First-principles data

According to TM, V3WFe2 in P4/mmm (remark: doubtful) has an electronic density of states near the Fermi level (within about 0.2 eV) of 0.947 states/eV per atom, a near-E$_F$ spin polarization of 34.35 % and a max. atomic spin moment m$_s$ of 1.176 μ_B.

At the GGA-PBEsol level, Ca$_2$Au$_5$Al$_2$ in P4/mmm (-0.5% biaxial strain parallel to (100)) (remark: doubtful) shows an electronic density of states near the Fermi level (within about 0.2 eV) of 0.420 states/eV per atom.

According to GGA-PBEsol, CaRhCl$_6$ in R-3 (shear strain of +2.25% between the [0001] and [11-20] directions) has an electronic density of states near the Fermi level (within about 0.2 eV) of 0.745 states/eV per atom, an energy difference ΔE with respect to the unstrained lattice of 0.668 meV per atom and a stress in shear of 0.416 GPa.

According to r²SCAN, Nb2Ag in Fmmm has an electronic density of states near the Fermi level (within about 0.2 eV) of 0.649 states/eV per atom and a mean Fermi speed of 4.663 10⁵ m/s.

At the r²SCAN level, CaCo$_2$As$_2$ in I4/mmm (fixed YCo$_2$As$_2$ cell) shows an electronic density of states near the Fermi level (within about 0.2 eV) of 0.425 states/eV per atom, a near-E$_F$ spin polarization of 13.07 %, a max. atomic spin moment m$_s$ of 0.851 μ_B and an orbital magnetic moment μ$_L$ of the most magnetic species of 0.025 μ_B. Measurements on unstrained CaCo2As2 (I4/mmm) find an ordered moment of 0.37 μB (for Co, 10 K, saturation magnetisation).

At the HSE level, MgTaAu$_6$ in P4/mmm (-1.2% biaxial strain parallel to (100)) shows an electronic density of states near the Fermi level (within about 0.2 eV) of 0.430 states/eV per atom, an energy difference ΔE with respect to the unstrained lattice of -0.048 meV per atom and an average in-plane normal stress (+ tensile, − compressive) of -0.251 GPa.

According to TM, PtTa$_2$S$_2$Se$_4$ in P3m1 (fixed HfTa$_2$S$_2$Se$_4$ cell) has an electronic density of states near the Fermi level (within about 0.2 eV) of 0.744 states/eV per atom.

According to GGA-PBEsol, MgAl$_2$B$_6$ in P6/mmm has an electronic density of states near the Fermi level (within about 0.2 eV) of 0.093 states/eV per atom.